Calculated properties

| Formula | Symmetry | Method | Result | lab value |
|---|---|---|---|---|
| rutile VO₂ | - | GGA-PBE | density ρ 4.620 g/cc; mean nearest-neighbour distance 1.922 Å; lattice parameter a 4.584 Å; lattice parameter c 2.838 Å; ⟨d⟩ from the V site to its 6 NNs 1.930 Å | density 4.67 g/cm³ (rutile), a = 4.554, c = 2.856 Å (tetragonal VO2(R), above the 68 C transition) |
| HfZrO₄ | Cmmm, orthorhombic | r²SCAN | density ρ 7.307 g/cc; mean nearest-neighbour distance 2.085 Å; lattice parameter a 6.842 Å; lattice constant b 6.858 Å; lattice parameter c 3.233 Å; minimum nearest-neighbour distance for Zr 2.102 Å | - |
| zinc-blende ZnS | F-43m | GGA-PBEsol | density ρ 4.226 g/cc; mean nearest-neighbour distance 2.317 Å; lattice parameter a 5.350 Å; minimum nearest-neighbour distance for Zn 2.317 Å | density 4.09 g/cm³ (α, cubic, 293 K), a = 5.406 Å (zincblende) |
| ScAsO₄ | I4₁/a, tetragonal | GGA-PBEsol | density ρ 4.942 g/cc; mean nearest-neighbour distance 1.798 Å; lattice parameter a 4.813 Å; lattice parameter c 10.67 Å; ⟨d⟩ from the Sc site to its 8 NNs 2.219 Å | - |
| SrSnO₃ | Imma, orthorhombic | r²SCAN | density ρ 6.334 g/cc; mean nearest-neighbour distance 2.149 Å; lattice parameter a 5.727 Å; lattice constant b 8.065 Å; lattice parameter c 5.774 Å; minimum nearest-neighbour distance for Sn 2.059 Å | SrSnO3 (perovskite, Pnma): density 6.434 g/cm³ (from unit-cell volume) |
| TiS | P-6m2 | GGA-PBEsol | density ρ 4.635 g/cc; mean nearest-neighbour distance 2.449 Å; lattice parameter a 3.221 Å; lattice parameter c 3.187 Å; minimum nearest-neighbour distance for Ti 2.449 Å | a = 3.287, c = 3.21 Å (powder); TiS (hexagonal, P63/mmc): density 4.46 g/cm³ (theoretical density) |
| Ta₂Zr₃Al | R32, rhombohedral | GGA-PBEsol | density ρ 9.421 g/cc; mean nearest-neighbour distance 2.993 Å; lattice parameter a 5.199 Å; lattice parameter c 14.97 Å; ⟨d⟩ from the Ta site to its 12 NNs 3.021 Å | - |
| Ba₂ZrSnO₆ | Fm-3m, cubic | GGA-PBEsol | density ρ 6.753 g/cc; mean nearest-neighbour distance 2.242 Å; lattice parameter a 8.296 Å; ⟨d⟩ from the Sn site to its 6 NNs 2.068 Å | - |
| rutile-type SiO₂ | - | GGA-PBEsol | density ρ 4.228 g/cc; mean nearest-neighbour distance 1.768 Å; lattice parameter a 4.194 Å; lattice parameter c 2.683 Å; minimum nearest-neighbour distance for Si 1.768 Å | density 4.3 g/cm³ (stishovite), a = 4.18, c = 2.667 Å (stishovite) |
| Nb₂SiC | P4/mmm, tetragonal | GGA-PBE | density ρ 6.608 g/cc; mean nearest-neighbour distance 2.419 Å; lattice parameter a 3.422 Å; lattice parameter c 4.849 Å; ⟨d⟩ from the Nb site to its 6 NNs 2.421 Å | - |
| CdCo2O4 | Pmmn | r²SCAN | density ρ 6.612 g/cc; mean nearest-neighbour distance 1.942 Å; lattice parameter a 5.619 Å; lattice constant b 10.81 Å; lattice parameter c 4.868 Å; ⟨d⟩ from the Cd site to its 6 NNs 2.338 Å | - |
| fluorite-type LaH₂ | - | r²SCAN | density ρ 5.165 g/cc; mean nearest-neighbour distance 2.450 Å; lattice parameter a 5.659 Å; ⟨d⟩ from the La site to its 8 NNs 2.450 Å | density 5.14 g/cm³ (fcc), a = 5.667 Å (fluorite, X-ray diffraction) |
| Li₂SrTa₂Te₇ | I4/mmm, tetragonal | GGA-PBEsol | density ρ 6.908 g/cc; mean nearest-neighbour distance 2.813 Å; lattice parameter a 5.593 Å; lattice parameter c 20.85 Å; mean first-shell distance at the Te site 2.816 Å | - |
| Lu₃ZrN₄ | Pm-3m, cubic | r²SCAN | density ρ 10.87 g/cc; mean nearest-neighbour distance 2.341 Å; lattice parameter a 4.683 Å; ⟨d⟩ from the N site to its 6 NNs 2.341 Å | - |
| TaGe₃ | Pm-3n, cubic | GGA-PBE | density ρ 9.532 g/cc; mean nearest-neighbour distance 2.666 Å; lattice parameter a 5.180 Å; ⟨d⟩ from the Ta site to its 12 NNs 2.895 Å | - |
| Ni3Ga4 | C2/m | GGA-PBE | density ρ 7.291 g/cc; mean nearest-neighbour distance 2.437 Å; lattice parameter a 11.62 Å; lattice constant b 3.849 Å; lattice parameter c 4.829 Å; cell angle beta (conventional cell) 106.3 deg | - |